- BaRa3F8 [Pm-3m, #221]: PET-MAD-S 1.6+D3(BJ) (machine-learned potential) bulk modulus B 53 GPa
- SrPbTe2 [R-3m, #166]: hybrid DFT (HSE06) computed min. direct gap 2.139 eV
- TiCu3In4 [P4/mmm, #123]: DFT (PBEsol) elastic tensor component C33 119.4 GPa, elastic tensor component C44 29.20 GPa, ν (Hill average) 0.357, longitudinal acoustic velocity (polycrystalline average) 4.097 km s⁻¹, transverse elastic wave velocity in the polycrystal 1.930 km s⁻¹, ΘD (elastic) 251.3 K
- cinnabar-type HgSe: DFT (r2SCAN) crystallographic density Dx 8.337 g cm⁻³, mean nearest-neighbor separation 2.507 Å, cell parameter a 4.415 Å, c-axis length 9.897 Å, mean bond length between the Hg site and its 4 nearest neighbours 2.895 Å; vs experiment: HgSe (tiemannite, F-43m): density = 8.266 g/cm³
- W2Co3Al [Cmmm, #65]: EAM (force field) shear modulus (VRH average) 46.26 GPa, VRH-averaged elastic modulus E 127.4 GPa, ν (Hill average) 0.377, longitudinal acoustic velocity (polycrystalline average) 4.509 km s⁻¹, transverse elastic wave velocity in the polycrystal 2.004 km s⁻¹, ΘD (elastic) 281.2 K
- BiSeCl [Pmmn]: HSE06+D3 computed min. direct gap 1.888 eV
- BAl2PAs2 [I-4m2, #119]: r2SCAN+D3(BJ) mh* (harmonic average over directions) 0.281 m₀
- InGaAsP [R3m, #160]: hybrid DFT (HSE06) formation energy per atom -0.2 eV/atom
- PtPdTe3Se [Cm]: rev-vdW-DF2 mean atomic volume 25 Å³ per atom
- CaScTaPt2 [I-4m2, #119]: hybrid DFT (HSE06) electronic density of states near the Fermi level (within about 0.2 eV) 0.377 states/eV per atom
- K2CuCl [Cmcm, #63]: PET-MAD-S 1.6 (machine-learned potential) formation energy per atom -0.9 eV/atom
- La4RuAu [Cmmm]: hybrid DFT (HSE06) computed bandgap 0.0 eV
- FrBiF6 [R-3, #148]: PET-MAD-S 1.6 (machine-learned potential) lowest q = 0 optical phonon frequency ν_opt (minus sign if imaginary) 47.97 cm^-1
- Hf2Ge [I4/mcm, #140], under biaxial strain of -3% in the (001) plane: DFT (r2SCAN) (remark: without LO-TO splitting) highest-frequency Γ mode without LO–TO splitting 258 cm^-1
- TiRu2RhAl2 [Cmmm, #65], uniaxial strain ε = -1.2% along [010]: DFT (r2SCAN) (remark: without LO-TO splitting) highest-frequency Γ mode without LO–TO splitting 360 cm^-1
- ordered Mg0.5Zn0.5O [P3m1, #156], superlattice, 1/1 stacking: DFT (PBEsol) maximum zone-centre vibrational frequency of the computational cell 535.4 cm^-1
- Li2SiSe3 [Imm2, #44]: DFT (LDA) formation energy per atom -0.9 eV/atom
- Sr6SeSTe4 [C2/m]: HSE03 (remark: doubtful: it includes the strain energy of another functional's geometry) Sr3SeTe2–Sr3STe2 mixing energy (P-3m1 endmembers as reference) 1.130 meV atom⁻¹
- Ga2B2N2SbAs [Cm, #8]: DFT (r2SCAN) (remark: without LO-TO splitting) highest-frequency Γ mode without LO–TO splitting 830 cm^-1
- MgIrZn2 [P4/mmm, #123]: DFT (PBEsol) (remark: without LO-TO splitting) highest-frequency Γ mode without LO–TO splitting 319 cm^-1
- HgZn2S2Se [Imm2, #44]: DFT (r2SCAN) (remark: without LO-TO splitting) highest-frequency Γ mode without LO–TO splitting 304 cm^-1
- half-Heusler MgPdSb: PET-OMat-S (machine-learned potential) mean atomic volume 21 Å³ per atom
- GeO2 [P1, #1]: DFT (r2SCAN) computed bandgap 4.3 eV; vs experiment: GeO2 (rutile, P42/mnm): band gap = 4.6 eV (single crystal, spectroscopic ellipsometry)
- HfNbNi [Ima2, #46]: DFT (r2SCAN) intrinsic resistivity at 300 K 64 μΩ·cm
- Tl2CdZnF6 [P4/mmm], at 8 GPa: hybrid DFT (HSE06) computed bandgap 5.0 eV
- ordered Zn0.25Hg0.75S [Amm2, #38], at the lattice parameters of ZnHg3Se4: DFT (r2SCAN) mean nearest-neighbor separation 2.555 Å, mean bond length between the S site and its 4 nearest neighbours 2.628 Å
- Au5Cu4 [I4/mmm]: DFT (r2SCAN) lowest q = 0 optical phonon frequency ν_opt (minus sign if imaginary) 41.96 cm^-1
- InGa2AlSb2As2 [Cm, #8], uniaxial strain ε = -3% along [001]: DFT (PBEsol) (remark: without LO-TO splitting) highest-frequency Γ mode without LO–TO splitting 345 cm^-1
- ScCuOSe [P4/nmm]: DFT (PBEsol) elastic tensor component C33 140.1 GPa, elastic tensor component C44 23.69 GPa, ν (Hill average) 0.325, longitudinal acoustic velocity (polycrystalline average) 5.146 km s⁻¹, transverse elastic wave velocity in the polycrystal 2.621 km s⁻¹, ΘD (elastic) 359.5 K
- Al4As3Sb [P3m1]: DFT (PBEsol) (remark: doubtful) ε(0) 12
- C40 CrSi2 [P6222], -3.6% uniaxial strain along [0001], other dimensions held: PBE0-1/3 computed min. direct gap 2.935 eV; vs experiment: unstrained CrSi2 (P6222): smallest direct gap = 0.67 eV (optical absorption)
- LuGaAl2O6 [R3m, #160]: hybrid DFT (HSE06) computed bandgap 4.6 eV